{"formula": "CuZn2GaSe4", "sg": "Pmn21", "xc": "DFT (r2SCAN)", "formation energy [eV per atom]": -0.70}
{"formula": "FeBr2", "sg": "C2/m", "xc": "r²SCAN+U+rVV10", "density [g/cm³]": 4.68, "energy above competing phases [meV/atom]": -205, "observed": "FeBr2 (CdI2 type, P-3m1): density = 4.64 g/cm³"}
{"formula": "POCl2F", "sg": "P21/c", "xc": "r²SCAN+D4", "density [g/cm³]": 2.14, "energy above competing phases [meV/atom]": 10}
{"formula": "Na2Cd2O3", "sg": "Imma", "xc": "r²SCAN+U", "computed band gap [eV]": 0.59}
{"formula": "Mn3O4", "sg": "I41/amd", "xc": "DFT (r2SCAN)", "magnetic moment [μB per atom]": 0.00, "observed": "saturation moment per atom = 0.264 μB (body-centred tetragonal)"}
{"formula": "RuBe3", "sg": "P63/mmc", "xc": "DFT (PBE)", "volume [Å³ per atom]": 9.3}
{"formula": "Lu2Hf3O9", "sg": "Cm", "xc": "DFT (r2SCAN)", "density [g/cm³]": 10.04, "energy above competing phases [meV/atom]": 47}
{"formula": "orthorhombic CsSnBr3", "sg": "Pnma", "xc": "r²SCAN+rVV10", "density [g/cm³]": 4.30, "energy above competing phases [meV/atom]": 0, "cohesive energy [eV/atom]": 3.09}
{"formula": "KCo2Te2", "sg": "Cmmm", "xc": "DFT (r2SCAN)", "density [g/cm³]": 5.42, "energy above competing phases [meV/atom]": 86, "cohesive energy [eV/atom]": 3.34}
{"formula": "RbCoFeF7", "sg": "P4mm", "xc": "DFT (r2SCAN)", "density [g/cm³]": 3.67, "cohesive energy [eV/atom]": 4.18}
{"formula": "hexagonal Gd(OH)3", "xc": "r²SCAN+rVV10", "magnetic moment [μB per atom]": 0.00, "observed": "saturation moment per atom = 0.9986 μB (powder, in a saturating field, 2 K, SQUID magnetisation)"}
{"formula": "ordered BSe0.2S0.8", "sg": "C2/m", "xc": "DFT (r2SCAN)", "volume [Å³ per atom]": 15.1}
{"formula": "MoNCl3", "sg": "I4/m", "xc": "DFT (PBE)", "formation energy [eV per atom]": -0.73}
{"formula": "Mn2Cd4Sb2Te3", "sg": "P3m1", "xc": "r²SCAN+rVV10", "formation energy [eV per atom]": -0.29}
{"formula": "CuCr2Se3Br", "sg": "R-3m", "xc": "DFT (r2SCAN)", "formation energy [eV per atom]": -0.73}
{"formula": "CaIn2S4", "sg": "P3m1", "xc": "DFT (r2SCAN)", "formation energy [eV per atom]": -1.22}
{"formula": "BePO2F3", "sg": "Ima2", "xc": "an optimally tuned hybrid", "computed band gap [eV]": 11.61}
{"formula": "BeMoO4", "sg": "P3121", "case": "temperature: 1200", "xc": "PET-MAD, by heating in classical dynamics", "temperature of its mean structure's first change of symmetry in dynamics under a universal potential [K]": 412}
{"formula": "FeCoSi", "sg": "P-3m1", "xc": "DFT (PBE)", "volume [Å³ per atom]": 11.0}
{"formula": "La3CoSb4Te2", "sg": "P21/m", "xc": "DFT (r2SCAN)", "formation energy [eV per atom]": -1.18}
{"formula": "V2AlB6", "sg": "R-3m", "xc": "DFT (r2SCAN)", "formation energy [eV per atom]": -0.53}
{"formula": "Cs2Tl5SbF10", "sg": "P4mm", "xc": "r²SCAN+rVV10", "volume [Å³ per atom]": 21.9}
{"formula": "L21 Ni2ZrIn", "xc": "DFT (r2SCAN)", "magnetic moment [μB per atom]": 0.00}
{"formula": "KBa2Bi2O7", "sg": "I4mm", "xc": "DFT (r2SCAN)", "magnetic moment [μB per atom]": 0.00}
{"formula": "MnH2F4", "sg": "Fdd2", "xc": "r²SCAN+U", "largest atomic moment [μB]": 4.27, "magnetisation [T]": 0.00, "lead of parallel spins over the best other order [meV per magnetic atom]": -11}
{"formula": "VMnCo2", "sg": "Fm-3m", "xc": "DFT (r2SCAN)", "largest atomic moment [μB]": 3.36, "magnetisation [T]": 1.45, "size of the spin polarisation at Fermi level [%]": 74, "lead of parallel spins over the best other order [meV per magnetic atom]": 110}
{"formula": "RbCuC2", "sg": "P4/mmm", "xc": "DFT (r2SCAN)", "density [g/cm³]": 2.89, "energy above competing phases [meV/atom]": 271, "cohesive energy [eV/atom]": 4.73}
{"formula": "VMnNi2Sb2", "sg": "I-42d", "xc": "DFT (r2SCAN)", "density [g/cm³]": 7.63, "energy above competing phases [meV/atom]": -2, "cohesive energy [eV/atom]": 4.04, "states at Fermi level [per eV per atom]": 0.63}
{"formula": "Mg5Cr2O7", "sg": "P3m1", "xc": "r²SCAN+U", "magnetic moment [μB per atom]": 0.00}
{"formula": "alpha-MnAs", "sg": "P63/mmc", "case": "transition: Curie", "xc": "r²SCAN linear response, mean field", "mean-field Curie temperature by linear response [K]": 783}
{"formula": "Ni3Te2", "sg": "P21/m", "xc": "r²SCAN+rVV10", "density [g/cm³]": 8.44, "energy above competing phases [meV/atom]": 9, "cohesive energy [eV/atom]": 4.11, "states at Fermi level [per eV per atom]": 0.77}
{"formula": "BaFeO3", "sg": "P-3m1", "xc": "r²SCAN+U", "largest atomic moment [μB]": 3.86, "magnetisation [T]": 0.06, "size of the spin polarisation at Fermi level [%]": 100, "lead of parallel spins over the best other order [meV per magnetic atom]": -17, "observed": "BaFeO3 (cubic perovskite, Pm-3m): saturation moment per atom = 0.7 μB (powder, in a saturating field, magnetisation)"}